Computed values

crystal & symmetry & method & volume per atom [Å³ per atom] & experiment \\
\hline
monoclinic Fe3V2WO12 & #9 & r2SCAN+U & 11 & - \\
orthorhombic LuOsIrB2 & #43 & r2SCAN & 14 & - \\
orthorhombic YCoNi & #74 & r2SCAN & 15 & - \\
orthorhombic TlInI2 & #51 & r2SCAN+rVV10 & 37 & - \\
triclinic Hg6O3Br & #2 & r2SCAN+D4 & 23 & - \\
Cs2IrOCl5 & Cmcm & r2SCAN+rVV10 & 27 & - \\
triclinic SnWO3 & #2 & r2SCAN+rVV10 & 15 & - \\
trigonal Hf3Ti2N4Cl2 & #164 & PBE & 14 & - \\
orthorhombic LaAcF6 & #59 & r2SCAN+rVV10 & 14 & - \\
monoclinic lanthanum cobalt manganese oxide & #12 & r2SCAN & 12 & - \\
orthorhombic Mn5Fe2S8 & #38 & r2SCAN & 21 & - \\
rhombohedral zinc dihydroxide & #166 & r2SCAN+rVV10 & 8 & Zn(OH)2 (P212121): volume = 10.65 Å³/atom (50 K, diffraction) \\
orthorhombic BaCu3O4 & #65 & r2SCAN+rVV10 & 15 & volume = 14.97 Å³/atom (diffraction) \\
rhombohedral Cs4CdSb2 & #166 & PBE & 57 & - \\
hexagonal YCuGa & #194 & r2SCAN & 19 & - \\
RhTeI & F-43m & r2SCAN+D4 & 29 & - \\